Calculations on TiIn (R-3m) with DFT (PBE) yield a calculated bandgap of 0.0 eV.
With revTPSS, we obtain for Ge15Si (Pm) (at 2 GPa) (remark: doubtful: the gap is so narrow that the bands may be crossed or inverted) a calculated bandgap of 0.1 eV.
With DFT-LDA, we obtain for PbZnSe2 (P-6m2) (at 1.5 GPa) a calculated bandgap of 0.0 eV.
With GW (G0W0 from PBE), we obtain for rhombohedral AlGa₂InO₆ (R3) a calculated bandgap of 4.4 eV.
Calculations on tetragonal Ti₂AgLaO₆ (P4/mmm) with DFT (PBE) yield a calculated bandgap of 1.8 eV.
Calculations on alpha-quartz silicon dioxide ((0001) in-plane biaxial strain of +1.5%) with r2SCAN meta-GGA yield a calculated bandgap of 6.1 eV. Measurements on unstrained SiO2 (quartz, P3121) find a band gap of 9.0 eV (approximate).
With HSE06@PBE, we obtain for lanarkite (Pb₂SO₅) ((001) in-plane biaxial strain of +2%) a calculated bandgap of 4.3 eV.
Calculations on monoclinic CSi₃ (C2) with r²SCAN+rVV10 yield a calculated bandgap of 0.0 eV.
With DFT (PBEsol), we obtain for trigonal NbTi₂N₃ (P-3m1) ((0001) in-plane biaxial strain of +2.4%) a calculated bandgap of 0.0 eV.
With r2SCAN meta-GGA, we obtain for NbRh3 (Pm-3m) a calculated bandgap of 0.0 eV.
Calculations on cubic perovskite lead titanium oxide (starting symmetry: Pmmm) with HSE06 hybrid DFT yield a calculated bandgap of 2.6 eV.
Calculations on a sheet of GeC (+0.8% uniaxial strain along a shortest lattice vector) with GFN1-xTB (tight binding) yield a calculated bandgap of 2.4 eV.
With DFT (PBEsol), we obtain for Sr2PbTiO6 (P4/mmm) a calculated bandgap of 0.3 eV.
With DFT (PBE), we obtain for CdZn3S2Te2 (Cmm2) (Cmm2 order) a calculated bandgap of 0.8 eV.
Calculations on tetragonal cadmium diphosphide with PBEsol+D3 yield a calculated bandgap of 1.4 eV. When it is measured, the band gap is 2.02 eV (single crystal, 293 K).
With DFT (PBE), we obtain for orthorhombic ZrHfCo₄Si₄ (Cmmm) (+3% strain applied along the [010] axis) a calculated bandgap of 0.0 eV.